First-principles data

Crystal; Space group; Case; Method; Remark; Result; observed
CoFe; No. 166; uniaxial strain ε = -1.5% along [0001]; PET-OMat-S (machine-learned potential); -; "E_strain 1.754 meV per atom; uniaxial stress (+ tensile, − compressive) -3.257 GPa"; -
ordered Hf0.75Zr0.25O2; No. 38; ε_biax = +0.8% in the (100) plane; DFT-r2SCAN; -; "E_strain 1.079 meV per atom; avg. in-plane stress (+ = tension) 2.299 GPa"; -
Heusler MnFe2Al; -; uniaxial strain ε = +1.6% along [110]; CHGNet 0.3.0 (machine-learned potential); not the ground state; V/N 11.4 Å³/atom; -
KTaO3; No. 221; P4/mbm before relaxation; DFT (LDA); -; V/N 12.3 Å³/atom; volume = 12.69 Å³/atom (298 K, diffraction)
CdTe; -; -; PET-MAD-S 1.6+D3(BJ) (machine-learned potential); -; V/N 34.5 Å³/atom; volume = 34.01 Å³/atom (diffraction)
VS2; -; isolated sheet, biaxial strain ε∥ = -2.4%; MACE-MPA-0 (machine-learned potential); -; "E_strain 9.512 meV per atom; mean normal membrane stress (tension positive) -2.279 N/m"; -
ordered AlP0.5As0.5; No. 156; ε_biax = +0.75% in the (0001) plane; DFT-PBEsol; -; static dielectric constant 11.1; -
Au2S3; Fdd2; -; HSE06@PBE; doubtful: the step to a band edge, which was taken from another method's bands, may not hold here; theoretical Eg 0.82 eV; -
Zn2HgS2Se; No. 156; -; MACE-MPA-0 (machine-learned potential); without LO-TO splitting; top zone-centre optical mode 296 1/cm; -
LiYAgP2; No. 47; -; DFT-PBEsol; -; V/N 16.7 Å³/atom; -
AuAlSe2; -; sheet, +3% biaxial strain in its plane; RPBE; doubtful; CBM depth below vacuum 4.67 eV; -
Sn2SSe3; P-3m1; at 1 GPa; r2SCAN+D3(BJ); -; V/N 24.6 Å³/atom; -
NbReS2Se2; No. 156; -; PBE+D3(BJ); -; theoretical Eg 0.00 eV; -
anatase TiO2; -; -; GW (G0W0 from PBEsol); -; theoretical Eg 3.68 eV; band gap = 3.25 eV (anatase)
Ta2O5; No. 65; ε_biax = -1% in the (010) plane; HSE06@PBE; -; theoretical Eg 4.09 eV; Ta2O5 (phase not stated): band gap = 4.0 eV (n-type)
Mg6ZnSn; No. 123; -; SevenNet-0 (machine-learned potential); without LO-TO splitting; top zone-centre optical mode 229 1/cm; -